Calculations on the (11-21) surface of hexagonal RhNiSi (space group No. 189) with DFT-r2SCAN (remark: on the NiSi side of (11−21), nearest to Ni) yield a DFT-r2SCAN energy of side-by-side CH4 dissociation products of -0.30 eV. With r²SCAN (Freysoldt), we obtain for fourfold vacancy beside Mg in Y2O3 at Δμ(O) = −4 eV (remark: Fermi level 2 eV below the conduction edge) a formation energy (E_form) of 2.81 eV. With PBEsol, we obtain for MgO: MgO with 1 B, 1 O and 2 H added, and 2 Mg removed, in charge state −1, structure 402dd8 an energy difference ΔE with respect to the starting configuration of -0.31 eV. Calculations on ZnBe2O3 (space group Cc) with G0W0@r²SCAN yield a smallest direct quasiparticle gap from G0W0 on top of r2SCAN of 6.57 eV. Calculations on β-magnesium molybdate with DD-r²SCANH with spin-orbit coupling yield a calculated band gap of 6.83 eV. Experimentally, it has an optical gap of 4.97 eV (the energy at which the edge's Urbach tails converge, from 100 to 500 K, by optical absorption, on a single crystal). Calculations on rhodium (111) with an overlayer of platinum (strain +1%, temperature 25 °C, pressure 10 Pa) with RPBE yield a lowest second-layer exchange energy of 0.43 eV, an O + H reaction barrier of 0.86 eV and an OH + H activation energy (Ea) of 0.23 eV. With DFT-HSE06, we obtain for tetragonal LaBiP2O8 (space group No. 119) a calculated band gap of 6.09 eV. Calculations on tetragonal ThSrSb (space group No. 139) with r²SCAN+rVV10 yield a maximum local magnetic moment of 0.21 Bohr magnetons, a saturation magnetization of 0.11 T and an unsigned degree of spin polarisation at EF of 11 %. Calculations on rhombohedral AlTlF6 (space group No. 148) with r²SCAN+rVV10, averaged at 300 K yield an avg. mh* of 3.53 m0. Calculations on cubic ZnBePt2 (space group No. 225) with DFT-PBE yield a heat of formation of -0.53 eV atom⁻¹. Calculations on KNaO (space group Pnma) with DFT-r2SCAN yield a mass density of 2.75 g/cm³, an energy above the convex hull of competing phases of 12 meV/atom and an atomization energy per atom of 2.84 eV atom⁻¹. With HSE (33% exact exchange) defect energies with PBEsol corrections in mass action, we obtain for beryllium-doped GaAs with a dopant concentration of 10^18.5 cm⁻³, grown at 600 °C and anion share 0.5 (remark: an upper limit) a log₁₀ of the concentration of compensating charges in cm⁻³ of 12. Calculations on a neutral N vacancy in LiSr4B3N6 (space group Im-3m) with DFT-r2SCAN yield a change in net magnetic moment per vacancy of 0.00 Bohr magnetons. Calculations on tetragonal Nb4Ba2O7 (space group No. 139) with r²SCAN+rVV10 yield a mass density of 6.74 g/cm³, an atomization energy per atom of 6.71 eV atom⁻¹ and a DOS(EF) of 0.228 per eV per atom. With DFT-r2SCAN, we obtain for Y3BiO4Br4 (space group P4mm) a heat of formation of -2.73 eV atom⁻¹. With DFT-PBEsol, we obtain for Nd3CuAl5 (space group P2/m) (compare: mixture) (remark: 4f levels left out) a V_PBEsol of 21.85 Å3/atom and an E_f (PBEsol) of -0.425 eV atom⁻¹. Calculations on rhombohedral NbAlCa2O6 (space group No. 148) with DFT-r2SCAN yield an average volume per atom of 11.1 Å3/atom. With DFT-r2SCAN, we obtain for orthorhombic GaPtRh3Mg4 (space group No. 38) an energy above the convex hull of competing phases of 20 meV/atom and a DOS(EF) of 0.23 per eV per atom. With DFT-HSE06, we obtain for perovskite KTO a calculated band gap of 3.58 eV. Experiment gives KTaO3 (Pm-3m) a band gap of 3.6 eV (n-type). Calculations on monoclinic ZnCuNi (space group No. 12) with DFT-r2SCAN yield an energy above the convex hull of competing phases of 49 meV/atom. Calculations on the (210) surface of orthorhombic FeTaP (space group No. 62) with RPBE (remark: on (210), nearest to Fe) yield a RPBE energy barrier for dissociative chemisorption of N2(g) of 0.96 eV, a dissociation barrier of adsorbed N2 (RPBE) of 1.45 eV, an ETS for N2 dissociation in RPBE of 0.96 eV and a RPBE dissociative adsorption energy of N2 (adjacent fragments) of 0.56 eV. Calculations on cancrinite-type SiGeO4 at 6 bar and 342 K with PBE-D3(BJ) yield a ΔE vs. quartz of 16.9 kJ/mol per T. Calculations on KYO2 (space group R-3m) with DFT-HSE06 yield a calculated direct band gap of 5.82 eV. Calculations on WS2: monolayer WS2 with 1 Au, 1 P and 1 W added, and 2 S removed, structure 75df28 with PBEsol yield an energy difference ΔE with respect to the starting configuration of 4.33 eV.